formula  symmetry  case  experiment  theory  remark  result
K2Li2SeTe  P4mm  -2.4% uniaxial strain along [110]  -  r2SCAN+D3(BJ)  -  volume 26 Å3/atom
MgCN2  R-3m  +1.5% shear strain between [11-20] and [1-100]  -  hybrid DFT (HSE06)  -  computed minimum direct band gap 5.850 eV; E_strain 0.405 meV/atom; shear stress 0.789 GPa
titanium zirconium vanadium germanide (Ti₂ZrVGe₂)  P4̄m2, tetragonal  -1.5% biaxial strain in the (001) plane  -  hybrid DFT (HSE06)  -  computed band gap Eg 0.0 eV
ordered Cd₀.₈Hg₀.₂Te  R3m, rhombohedral  -  -  DFT (r2SCAN)  -  crystal density 6.059 g/cm3; average nearest-neighbour interatomic distance 2.840 angstrom; a-axis lattice constant 4.642 angstrom; c-axis length 56.77 angstrom; Hg-site bond length averaged over the 4 nearest neighbours 2.845 angstrom
chromium ditelluride (CrTe₂)  Pa3̄, cubic  -  -  DFT (PBEsol)  -  DOS within ~0.4 eV of EF 0.609 states/eV per atom; spin polarisation of the electronic states near the Fermi level -7.61 %; maximum atom-resolved spin moment 2.596 μB
intermetallic CoW  Pm3̄m, cubic  -  -  DFT (LDA)  not the ground state; doubtful  volume 13 Å3/atom
lonsdaleite silicon  -  +0.75% biaxial strain in the (0001) plane  unstrained Si (4-layer polytype, P63/mmc): highest zone-centre phonon 516 cm⁻¹ (powder, Raman at room temperature)  DFT (PBEsol)  without LO-TO splitting  highest phonon wavenumber at q = 0 (without LO–TO splitting) 499 1/cm
LuTaAs2  P63/mmc  -  -  hybrid DFT (HSE06)  -  computed band gap Eg 0.0 eV
Al1 Ga3 N3 P1  P3m1, trigonal  -  -  DFT (r2SCAN)  -  volume 13 Å3/atom
ordered Al₀.₇₅Ga₀.₂₅N  Pm3̄m, cubic  -  -  DFT (r2SCAN)  -  crystal density 5.025 g/cm3; average nearest-neighbour interatomic distance 2.044 angstrom; a-axis lattice constant 4.088 angstrom; average distance between Al and its 6 nearest neighbours 2.044 angstrom; average distance between Ga and its 6 nearest neighbours 2.044 angstrom
silver manganese indium telluride (AgMn₂InTe₄)  I4̄2m, tetragonal  -  -  MACE-MPA-0+D3(BJ) (machine-learned potential)  -  lowest zone-center optical phonon frequency (negative if imaginary) 34.91 1/cm
intermetallic MoNi₂Al  P4/mmm, tetragonal  -  -  DFT (r2SCAN)  -  ρph(300 K) in the ab plane 18.63 μΩ-cm; c-axis electron-phonon resistivity at 300 K 28.82 μΩ-cm; electron-phonon coupling parameter 0.558; electron mean free path at 300 K 4.435 nm
cesium lithium bismuth bromide (Cs₂LiBiBr₆)  Fm3̄m, cubic  -  -  DFT (LDA)  -  volume 32 Å3/atom
SnGe5C2  Cmm2  -  -  HSE03  -  DOS within ~0.2 eV of EF 0.082 states/eV per atom
cesium cadmium thallium chloride (CsCdTlCl₆)  P312, trigonal  -  -  DFT (PBEsol)  -  volume 34 Å3/atom
ordered Ta₀.₂₅Nb₀.₇₅Mo  Pmmm, orthorhombic  -  -  PET-OMat-S (machine-learned potential)  -  lowest zone-center optical phonon frequency (negative if imaginary) 84.09 1/cm
Ge1 Pt1 Se2 Te2  P1̄, triclinic  -  -  rVV10  -  isotropic aggregate VS 1.647 km/s; θD^el 187.7 K
intermetallic LaAu₂Zn₃  P6/mmm, hexagonal  -  -  SOGGA  -  volume 18 Å3/atom
As2 Cs1 Mg4 P1  P4/mmm, tetragonal  +1% biaxial strain in the (100) plane  -  DD-PBE0  -  computed minimum direct band gap 2.242 eV
intermetallic IrAl₅  Pmmm, orthorhombic  +0.8% biaxial strain in the (010) plane  -  DFT (PBEsol)  without LO-TO splitting  highest phonon wavenumber at q = 0 (without LO–TO splitting) 397 1/cm
Ga1 In1 S1 Se1  P3m1, trigonal  -  -  DFT (LDA)  -  volume 24 Å3/atom
dimanganese phosphide (Mn₂P)  I4/mcm, tetragonal  -  -  hybrid DFT (HSE06)  -  lowest zone-center optical phonon frequency (negative if imaginary) -556.4 1/cm
Hg1 Na1 Sb1 Te4  I4̄, tetragonal  -  -  DFT (PBEsol)  -  electron effective mass m* 0.19 mₑ
LiNbO3-type magnesium titanate  -  -1% uniaxial strain along [0001]  -  DFT (PBEsol)  -  E_strain 0.797 meV/atom; axial stress under uniaxial loading (tensile positive) -2.247 GPa
strontium zirconium titanium oxide (Sr₂ZrTiO₆)  C2/m, monoclinic  +1.6% biaxial strain in the (001) plane, other dimensions held  -  r2SCAN+D3(BJ)-ATM  -  E_strain 7.968 meV/atom; mean in-plane normal stress in the tension-positive convention 6.016 GPa
intermetallic CdNbPt₂  P4/mmm, tetragonal  -  -  M06-SX  -  DOS within ~0.2 eV of EF 0.238 states/eV per atom; average vF 10.39 10⁵ m/s
hafnium tin platinum selenide (HfSnPt₂Se₈)  P2/m, monoclinic  -2.4% uniaxial strain along [100]  -  HSE06+D3(BJ)  -  volume 22 Å3/atom
calcium vanadium oxide (Ca₂VO₃)  Immm, orthorhombic  -  -  HISS  -  volume 12 Å3/atom
Ag1 K5 O2 Po1  P4/mmm, tetragonal  -  -  PET-MAD-S 1.6 (machine-learned potential)  without LO-TO splitting  highest phonon wavenumber at q = 0 (without LO–TO splitting) 534 1/cm
intermetallic CaRh₃Ga₂  P6/mmm, hexagonal  on the lattice of LaRh3Ga2  -  DFT (PBEsol)  -  electron-phonon resistivity at 300 K 23 μΩ-cm
Ag1 Cl4 H2 Rb1  I222, orthorhombic  on the lattice of RbAgH2Br4  -  HSE06+BSE  -  binding energy Eb of the lowest-energy direct exciton 1.698 eV; energy of the lowest optically active exciton 3.623 eV; refractive index at 589 nm including excitonic effects 1.766
C1 Hf1 Sb1 Ta1  P6₃mc, hexagonal  -  -  DFT (PBEsol)  -  bulk elastic modulus 176 GPa